With r2SCAN+D3(BJ)-ATM, we obtain for La4S2TeSeH4 (C2/m, #12) (+2.4% biaxial strain in the (001) plane) an atomic volume of 20.2 Å3/atom.
With HISS, we obtain for cuprostibite (dicopper antimonide) an atomic volume of 16.3 Å3/atom. When it is measured, the volume is 16.28 Å³/atom (diffraction).